With GGA-PBE, we obtain for ScPO4 (space group P3121) (at 15 GPa) an atomic volume of 9.8 Å³/atom. When ScPO4 (I41/amd) at ambient pressure is measured, the volume is 10.50 Å³/atom (diffraction). With r²SCAN, we obtain for ordered ZnGeAs<sub>0.5</sub>P<sub>1.5</sub> (space group C2, monoclinic) (at p = 6 GPa) an average electron effective mass of 0.36 m₀. Calculations on Na<sub>6</sub>Cl<sub>5</sub>Br (space group Cmmm, orthorhombic) (biaxially strained by -0.5% in the (010) plane) with GGA-PBE yield a maximum distance from Na to its first-shell neighbors of 2.966 Å and an ε<sub>⊥</sub> (normal to the (010) plane) of 0.246 %. Calculations on GaAl2N3 (space group Immm) (+0.8% uniaxial strain along [100]) with GGA-PBEsol yield a static dielectric constant of 26.2. Calculations on ordered Al<sub>0.6</sub>In<sub>0.2</sub>Ga<sub>0.2</sub>N (space group R3m, rhombohedral) with DFT-LDA yield a heat of formation of -0.93 eV atom⁻¹. With r²SCAN, we obtain for TaWCo (space group P3m1, trigonal) (in the unit cell of TaWMo) a magnetization M of 0.72 μB per atom. With PBE+D3(BJ), we obtain for ordered SnS<sub>1.5</sub>Se<sub>0.5</sub> (space group P3m1, trigonal) (biaxially strained by -0.5% in the (0001) plane) an average electron effective mass of 0.34 m₀. Calculations on Mg3Zn3S5Se (space group P3m1) (-2.25% uniaxial strain along [11-20]) with r²SCAN yield an atomic volume of 21.4 Å³/atom.